First-principles data

cubic Fe1 Ir1 Mn2 (space group Fm-3m), uniaxially strained by +1% along [001] by DFT-LDA -> total magnetic moment per atom 1.72 μ_B/atom
HfSnSe4, sheet by PET-MAD-S 1.6 (machine-learned potential) (remark: without LO-TO splitting) -> top zone-centre optical mode 243 cm-1
trigonal Hf1 O4 Sn1 (space group P-3m1), ε<sub>biax</sub> = -1% in the (0001) plane by HSE06@PBE -> calculated smallest valence-to-conduction band gap at the same k-point 4.017 eV
tetragonal C2 Ge1 Sn3 (space group I-4m2), uniaxially strained by +0.75% along [110] by RPBE -> strain energy 0.276 meV per atom, σ<sub>uniaxial</sub> (tensile > 0) 0.703 GPa
orthorhombic Hf3 Nb1 O8 (space group Amm2), uniaxially strained by -3% along [010] by r²SCAN (remark: doubtful: the average over energy may be far from the value at the Fermi level itself, and can even change the other way) -> DOS near E<sub>F</sub> (about ±0.4 eV) 0.308 states/eV per atom
orthorhombic Ge1 O4 Pb1 (space group Cmmm) by MACE-MPA-0 (machine-learned potential) -> frequency of the lowest Γ-point optical mode (negative values denote imaginary frequencies) 93.01 cm-1
trigonal Ga1 O4 Sb1 (space group P3<sub>1</sub>21), same cell size and shape as GaAsO<sub>4</sub> by GGA-PBE -> mean distance to the closest neighbouring atom 1.859 Å, mean Sb-site bond distance (CN = 4) 1.901 Å
C15 Au<sub>2</sub>Pb by r²SCAN -> VRH Poisson's ratio 0.399, longitudinal wave velocity of the polycrystalline aggregate 2.845 km/s, speed of sound (shear waves, polycrystal) 1.169 km/s, Θ<sub>D</sub> (elastic) 141.1 K [measured: Au2Pb (Pbcn): Debye temperature 140 K (from the low-temperature heat capacity, on a single crystal)]
hexagonal Cr1 Mo2 N6 Ti3 (space group P-6), ε<sub>biax</sub> = -1.5% in the (0001) plane by GGA-PBEsol -> unit-cell parameter a 4.925 Å, unit cell dimension c 5.575 Å, mass per unit volume 6.687 g cm⁻³, mean distance to the closest neighbouring atom 1.970 Å, minimum first-shell coordination distance d<sub>min</sub> of Cr 2.020 Å, longest Cr bond length in the first coordination shell 2.020 Å
monoclinic C3 Si5 (space group Cm) by Tersoff (force field) -> average volume per atom 12.5 Å³/atom
orthorhombic Pd1 Pt1 Zn2 (space group Pmmm), ε<sub>biax</sub> = -1% in the (001) plane by GGA-PBEsol -> density of states at the Fermi level 0.197 states/eV per atom, average Fermi velocity 11.22 10⁵ m/s, strain energy 2.828 meV per atom, average in-plane stress (σ<sub>xx</sub> + σ<sub>yy</sub>)/2 (tensile > 0) -3.103 GPa
trigonal As2 Ga1 In2 N1 (space group P3m1) by r²SCAN -> DOS near E<sub>F</sub> (about ±0.2 eV) 0.145 states/eV per atom